Computed values

We ran PBEsol on trigonal AlInP₂ (space group No. 156) (remark: without LO-TO splitting) and found that its highest optical phonon frequency at Γ is 411 cm-1.

We ran PBEsol on rock-salt RbH (space group Fm-3m) (remark: without LO-TO splitting) and found that its highest optical phonon frequency at Γ is 432 cm-1.

We ran LDA on BeTe (space group F-43m) (at 6 GPa) (remark: without LO-TO splitting) and found that its highest optical phonon frequency at Γ is 542 cm-1. When BeTe (F-43m) is measured, the highest zone-centre phonon is 461 cm⁻¹ (film, Raman scattering).

When rock-salt NaBr (space group No. 225) is calculated with PBEsol (remark: without LO-TO splitting), the highest optical phonon frequency at Γ is 138 cm-1. Experiment gives NaBr (Fm-3m) a highest zone-centre phonon of 135 cm⁻¹ (film, far-infrared transmission).

When PtS (space group P42/mmc) (at 16 GPa) is calculated with PBEsol (remark: without LO-TO splitting), the highest optical phonon frequency at Γ is 535 cm-1.

When tetragonal Pt₂Mo₅Ti (space group No. 115) is calculated with PET-OMat-S (machine-learned potential) (remark: without LO-TO splitting), the highest optical phonon frequency at Γ is 312 cm-1.

When fluorite-type CoSi2 (space group Fm-3m) (at 5 GPa) is calculated with r2SCAN (remark: without LO-TO splitting), the highest optical phonon frequency at Γ is 364 cm-1.

We ran PBE+D3(BJ) on trigonal ZnSiN₂ (space group No. 156) (remark: without LO-TO splitting) and found that its highest optical phonon frequency at Γ is 1010 cm-1.

When cubic ReO₃ (space group No. 221) (external pressure of 5 GPa) is calculated with PBEsol (remark: without LO-TO splitting), the highest optical phonon frequency at Γ is 758 cm-1.

When β-Sn (space group No. 141) (+4.5% equibiaxial strain in (001)) is calculated with SevenNet-0 (machine-learned potential) (remark: without LO-TO splitting), the highest optical phonon frequency at Γ is 60 cm-1. Measurements on unstrained Sn (beta-Sn, body-centred tetragonal, I41/amd) find a highest zone-centre phonon of 125.1 cm⁻¹ (300 K, Raman scattering).

When cubic CaF₂ is calculated with PBEsol (remark: without LO-TO splitting), the highest optical phonon frequency at Γ is 320 cm-1. Experimentally, it has a highest zone-centre phonon of 320 cm⁻¹ (fluorite, Raman spectroscopy).

We ran PET-MAD-S 1.6 (machine-learned potential) on trigonal WSiC₂ (space group No. 156) (remark: without LO-TO splitting) and found that its highest optical phonon frequency at Γ is 831 cm-1.

We ran PBEsol on tetragonal TaTiB₂ (space group No. 123) (remark: without LO-TO splitting) and found that its highest optical phonon frequency at Γ is 634 cm-1.

We ran PBEsol on marcasite-type OsP₂ (space group No. 58) (remark: without LO-TO splitting) and found that its highest optical phonon frequency at Γ is 539 cm-1.

We ran PBEsol on β-HGaO₂ (remark: without LO-TO splitting) and found that its highest optical phonon frequency at Γ is 2075 cm-1.

We ran PBEsol on NaNbO2 (space group P63/mmc) (remark: without LO-TO splitting) and found that its highest optical phonon frequency at Γ is 686 cm-1.